Calculated properties

When Tl₂SiF₆ (Fm3̄m, No. 225) is calculated with GGA-PBEsol, the static relative permittivity is 14.9.
We ran PET-MAD-S 1.6 (machine-learned potential) on Na₂TlBC₂ (P6̄m2, No. 187) and found that its atomic volume is 15.1 Å^3/atom.
We ran PW91 on LiBaBi (P-6m2) and found that its atomic volume is 33.9 Å^3/atom.
We ran GGA-PBE on ordered Sc₀.₅Ga₀.₂₅Al₀.₂₅N (R3m, No. 160) (at 9 GPa) and found that its unit-cell edge length a is 3.048 Å, its length of lattice vector c is 29.63 Å, its calculated density is 5.070 g/cm3, its nearest-neighbor distance averaged over all atoms is 2.131 Å, its minimum distance from Al to its nearest neighbors is 2.084 Å and its largest Al–ligand distance in the first coordination shell is 2.085 Å.
We ran SevenNet-l3i5 (machine-learned potential) on BNbO₄ (I4₁/amd, No. 141) (remark: without LO-TO splitting) and found that its maximum zone-center phonon frequency (no LO-TO splitting) is 919 1/cm.
When Ti₂TaPd₃Si₃ (Amm2, No. 38) is calculated with DFT-LDA, the DOS near E_F (about ±0.2 eV) is 0.498 states/eV per atom.
When ReCu₂Cl₆ (R3̄, No. 148) is calculated with r2SCAN+rVV10 (remark: not the ground state), the calculated density is 4.581 g/cm3, the nearest-neighbor distance averaged over all atoms is 2.240 Å, the unit-cell edge length a is 6.195 Å, the length of lattice vector c is 17.21 Å and the average of the 3 shortest interatomic distances from the Cu site is 2.224 Å.
When Ag₃Cd (Pnnm, No. 58) (+1% biaxial strain in the (100) plane) is calculated with GGA-PBEsol, the largest Ag–ligand distance in the first coordination shell is 2.972 Å and the strain along the (100) plane normal is -0.996 %.
We ran DFT-LDA on a two-dimensional structure of Sb₂Te₃ (-0.8% uniaxial strain along a shortest lattice vector) (remark: without LO-TO splitting) and found that its maximum zone-center phonon frequency (no LO-TO splitting) is 185 1/cm.
When nickeline (NiAs) (P63/mmc) (-3% biaxial strain in the (0001) plane) is calculated with GGA-PBE, the atomic volume is 14.1 Å^3/atom. As measured, unstrained NiAs (P63/mmc) has a volume of 14.07 Å³/atom (diffraction).
When ordered Sn₀.₄₃₇₅Si₀.₅₆₂₅ (R3m, No. 160) (-4.5% biaxial strain in the (0001) plane, other dimensions held) is calculated with DFT-LDA, the total energy per atom referenced to zero strain is 55.79 meV atom⁻¹ and the average of the two in-plane principal stresses (tension taken as positive) is -8.522 GPa.
We ran revPBE on Cs₂TlBiBr₆ (Fm3̄m, No. 225) (-2.4% biaxial strain in the (001) plane) and found that its electron effective mass m* is 0.25 m₀.